Simulation summary

We ran r2SCAN meta-GGA on Ga4In3P5As2 (R3m) (-3% biaxial strain in the (0001) plane) and found that its calculated band gap is 0.6 eV.
We ran r2SCAN-L on PdAu2Sn4 (R-3m) and found that its calculated band gap is 0.0 eV.
When Ba3HfZr2Sb6 (C2/m) is calculated with r2SCAN meta-GGA, the bulk modulus is 53 GPa.
When RuPtP (F-43m) ((110) in-plane biaxial strain of +0.5%) is calculated with r2SCAN meta-GGA, the density is 12.49 g/cm³, the mean distance to the nearest neighbour is 2.409 Å, the shortest distance from Pt to its first shell of neighbours is 2.411 Å, the longest distance from Pt to its first shell of neighbours is 2.423 Å and the strain normal to the (110) plane is -0.525 %.
We ran DFT-LDA on PtAg3Cu4 (Pmm2) (remark: doubtful: it includes the strain energy of another functional's geometry) and found that its formation energy is 0.0 eV/atom.
When LaPtNiIn2 (P4/nmm) is calculated with DFT (PBEsol), the density is 9.725 g/cm³, the mean distance to the nearest neighbour is 2.733 Å, the lattice constant a is 4.519 Å, the lattice constant c is 10.41 Å and the mean distance from the Ni site to its 4 nearest neighbours is 2.513 Å.
When Ru3Ir4Co (Amm2) (-1.5% uniaxial strain along [100]) is calculated with r2SCAN meta-GGA, the longest distance from Co to its first shell of neighbours is 2.708 Å and the mean transverse strain is 0.446 %.
We ran HSE06 hybrid DFT on Sc4RhCu3 (P4/mmm) and found that its bulk modulus is 100 GPa.
When Fe6AlSnC2 (I4/mmm) is calculated with r2SCAN meta-GGA, the density of states within about 0.4 eV of the Fermi level is 0.676 states/eV per atom, the spin polarisation near the Fermi level is -46.60 % and the largest spin moment on one atom is 2.035 μB.
We ran DFT (PBEsol) on TiTa2NiAl8 (Fmmm) (Fmmm site ordering, fraction of unlike pairs = 100%) and found that its density of states within about 0.4 eV of the Fermi level is 0.429 states/eV per atom and its energy relative to the Pmm2 order is 12.72 meV/atom.
When ordered Al0.625Ga0.375N (C222) (+1.5% uniaxial deformation along [100]) is calculated with HSE06 hybrid DFT, the calculated band gap is 3.7 eV.
Measurements on unstrained BTe3O3F15 (P63/m) find a volume of 15.40 Å³/atom (diffraction). We ran PET-OMAD-S+D3(BJ) (machine-learned potential) on BTe3O3F15 (P63/m) ((0001) in-plane biaxial strain of -3%) and found that its volume is 14 Å³/atom.